TiOsFeAl (F-43m, cubic) | PBEsol | V/N: 13.1 A^3/atom
CaPd2SiP (I4mm, tetragonal), uniaxially strained by +0.5% along [100] | r2SCAN | V/N: 17.0 A^3/atom
Rh3Au (Pm-3m, cubic) | LDA | V/N: 14.2 A^3/atom
Ag3PSe4 (Pmn21), -0.8% biaxial strain in the (100) plane | PET-OMat-S+D3(BJ) (machine-learned potential) | V/N: 23.4 A^3/atom
C34H42N6NiS4 (P-1, triclinic) | rev-vdW-DF2 | V/N: 10.0 A^3/atom; vs lab value: volume 10.96 Å³/atom (296 K, diffraction)
Co5Al (P-62m), at 2 GPa | PET-OMat-S (machine-learned potential) | V/N: 11.0 A^3/atom
ZrVSb (I4/mmm) | LDA | V/N: 18.5 A^3/atom
MoRh (P4/mmm, tetragonal), (001) plane strained biaxially by -0.8% | r2SCAN | V/N: 14.4 A^3/atom
MnGaAl2 (I4/mmm, tetragonal) | MACE-MPA-0 (machine-learned potential) | V/N: 14.1 A^3/atom
GaBN2 (P3m1, trigonal), (0001) plane strained biaxially by +2% | LDA | V/N: 8.7 A^3/atom
C20H8S2 (P21/c), at 4.5 GPa | rVV10 | V/N: 8.9 A^3/atom; vs lab value: C20H8S2 (P21/c) at ambient pressure: volume 10.75 Å³/atom (173 K, diffraction)
Co2Pt2Cu (Imm2, orthorhombic) | PBEsol | V/N: 12.7 A^3/atom
Mn3STe2 (Imm2, orthorhombic) | PBEsol (remark: not the ground state) | V/N: 26.6 A^3/atom
ZrNbPt12Sb2 (I4/mmm) | r2SCAN | V/N: 16.4 A^3/atom
Pt2CoAl4 (P4/mmm, tetragonal) | MACE-MPA-0 (machine-learned potential) | V/N: 15.0 A^3/atom
Pt5PbP (P4/mmm, tetragonal) | MACE-MPA-0 (machine-learned potential) | V/N: 16.7 A^3/atom
MgLa2CoO6 (R-3, rhombohedral), uniaxially strained by +1.6% along [0001] | SOGGA11 | V/N: 11.5 A^3/atom
CdPb4S5 (I4/mmm, tetragonal), uniaxially strained by -1% along [100] | PET-OMAD-S (machine-learned potential) | V/N: 24.7 A^3/atom
Zr3TaSi2 (P-3m1) | r2SCAN | V/N: 18.3 A^3/atom
Au8Ge (I4/mmm) | HSE06 | V/N: 17.6 A^3/atom
TaV7 (I4/mmm, tetragonal), external pressure of 4 GPa | r2SCAN | V/N: 13.6 A^3/atom
In12C2P3N (P1) | r2SCAN | V/N: 20.6 A^3/atom
In3AsSb2 (P-3m1, trigonal), ordered P-3m1 structure with 17% unlike-atom pairs | PBEsol | V/N: 25.8 A^3/atom
A15 Nb3In, (001) plane strained biaxially by -1% | HSE06 | V/N: 18.3 A^3/atom; vs lab value: unstrained Nb3In (Pm-3n): volume 18.64 Å³/atom (diffraction)